compound & space group & system & theory & remark & calculated band gap [eV] & experiment \\
\hline
Hf$_2$ZrS$_2$Se$_4$ & - & 2D form, +1% biaxial strain in its plane & HSE06@PBE & - & 1.66 & - \\
trigonal ScLuIn$_2$O$_6$ & No. 164 & at 5 GPa & TPSS & - & 2.26 & - \\
rhombohedral CdZnSn$_2$O$_6$ & No. 146 & -2.4% biaxial strain in the (0001) plane & PBE & - & 1.27 & - \\
cubic Sc$_3$BSn & No. 221 & -1% uniaxial strain along [111] & PBEsol & - & 0.00 & - \\
LiNbO3-type MgSiO$_3$ & - & +2.4% biaxial strain in the (0001) plane, other dimensions held & r2SCAN & - & 5.19 & unstrained MgSiO3 (enstatite, Pbca): band gap = 8.8 eV (300 K, normal-incidence specular reflectance) \\
trigonal ordered Sc$_{0.5}$In$_{0.5}$N & No. 156 & -1% biaxial strain in the (0001) plane & revPBE+D3(BJ)-ATM & - & 1.52 & - \\
rhombohedral Mg$_2$BiCl & No. 160 & - & PBE & - & 0.00 & - \\
BaZnOSe & Pm & -1.5% biaxial strain in the (001) plane & HSE03 & - & 1.63 & - \\
Li2Hf2O5 & P4/mmm & - & revTPSS & - & 1.78 & - \\
Ca3PCl3 & Pm-3m & - & PBE0 & - & 3.43 & - \\
tetragonal Fe$_3$MnPtNi & No. 99 & -1.5% biaxial strain in the (001) plane & PBEsol & doubtful & 0.00 & - \\
Zn2SSe & P3m1 & +1.5% biaxial strain in the (0001) plane, other dimensions held & RPBE & - & 1.34 & - \\
defect chalcopyrite HgAl$_2$Se$_4$ & - & +1.5% biaxial strain in the (110) plane & HSE06@PBE & - & 2.30 & - \\
trigonal Ag$_5$SnPbO$_6$ & No. 149 & -2.25% uniaxial strain along [11-20], other dimensions held & r2SCAN & - & 0.00 & - \\
orthorhombic Sn$_2$GeSiO$_8$ & No. 65 & -2.4% uniaxial strain along [001] & WC & - & 1.51 & - \\
hexagonal TiReS$_4$ & No. 187 & at 4 GPa & r2SCAN+rVV10 & - & 0.00 & - \\
cubic LiRhGa$_2$ & No. 225 & - & PBEsol & - & 0.00 & band gap = 0 eV (a metal, no gap) \\
BiSbTe3 & C2/m & - & LDA & - & 0.00 & - \\
Ru4Pt2NiAl7 & P4mm & - & LDA & - & 0.00 & - \\
tetragonal ZnMnO$_3$ & No. 140 & - & HSE06 & doubtful: the step to a band edge, which was taken from another method's bands, may not hold here & 1.89 & - \\
orthorhombic BaPbZr$_2$O$_6$ & No. 25 & - & RPBE & - & 3.49 & - \\
rhombohedral Mn$_2$OS & No. 166 & no spin & LDA & - & 0.00 & - \\
hexagonal GaAl$_2$BN$_4$ & No. 187 & at 2 GPa & HSE06+D3(BJ) & - & 3.15 & - \\
La2RuAlO6 & P4/mmm & at 16 GPa & PBE & - & 0.00 & - \\
2H-AgGaO$_2$ & - & - & HSE06@PBE & - & 1.76 & AgGaO2 (α, delafossite, R-3m): band gap = 2.38 eV \\
orthorhombic Sn$_5$CdO$_6$ & No. 25 & - & optB88-vdW & - & 0.00 & - \\
monoclinic Sr$_2$ZnWO$_6$ & No. 14 & +1.5% biaxial strain in the (001) plane, other dimensions held & PBE & - & 3.12 & - \\
orthorhombic Al$_6$P$_5$As & No. 25 & - & LDA & - & 1.25 & - \\
B-alpha CsSnI$_3$ & - & - & HSE06 & - & 0.85 & - \\
B2 RhFe & - & - & SCAN & - & 0.00 & - \\
monoclinic CaMgNH & No. 5 & - & LDA & - & 2.23 & - \\
monoclinic NiPdSi$_2$ & No. 4 & - & LAK & - & 0.00 & - \\